First-principles data

Calculations on rhombohedral Pb6ZnSe7 (space group R-3m) with HSE yield a calculated minimum vertical band gap of 0.532 eV. Experimentally, GaTe0.5Se0.5 (alloy, monoclinic, C2/m) has a band gap of 1.8 eV (nanostructure, photoluminescence). With PBE+D3(BJ), we obtain for hexagonal Ga2TeSe (space group P-6m2) a calculated minimum vertical band gap of 0.183 eV. In the lab, WS2 (P63/mmc) shows a smallest direct gap of 1.97 eV (roughly, as the A exciton's energy, at an unstated temperature, by spectroscopic ellipsometry, on exfoliated multilayer flakes). Calculations on hexagonal tungsten disulfide (WS2) (space group P63/mmc) (-0.5% biaxial strain in the (0001) plane) with GGA-PBE yield a calculated minimum vertical band gap of 1.922 eV. Calculations on a sheet of W2Mo2S5Se3 with HSE yield a calculated minimum vertical band gap of 2.137 eV. Measurements on unstrained ZrO2 (monoclinic, P21/c) find a smallest direct gap of 5.3 eV (electron energy loss spectroscopy). With HSE06@PBE, we obtain for monoclinic zirconia (-2.25% biaxial strain in the (010) plane, other dimensions held) a calculated minimum vertical band gap of 6.048 eV. As measured, unstrained TiO2 (anatase, I41/amd) has a smallest direct gap of 3.5 eV. With PBE0, we obtain for anatase TiO2 (space group I41/amd) (+1% biaxial strain in the (110) plane) a calculated minimum vertical band gap of 4.614 eV. In the lab, MoO3 (orthorhombic alpha-MoO3, Pnma) shows a smallest direct gap of 3.2 eV (nanostructure, diffuse reflectance spectroscopy). Calculations on molybdenum trioxide-II (+1.6% uniaxial strain along [010]) with r2SCAN+rVV10 yield a calculated minimum vertical band gap of 3.107 eV. Calculations on tetragonal Mg2CdHg2S5 (space group I-4m2) with TPSS yield a calculated minimum vertical band gap of 1.171 eV. Calculations on trigonal Ge3Br2I4 (space group P-3m1) (+1% biaxial strain in the (0001) plane) with HSE06@PBE yield a calculated minimum vertical band gap of 1.961 eV. With mBJ, we obtain for Ge6SSe3Te2 (space group Pm) a calculated minimum vertical band gap of 0.424 eV. With HSEsol, we obtain for monoclinic La2Lu2N3F3 (space group Pm) a calculated minimum vertical band gap of 3.030 eV. Calculations on tetragonal KLaSn2O6 (space group P4/mmm) (at 5 GPa) with HSE06@PBE yield a calculated minimum vertical band gap of 3.724 eV.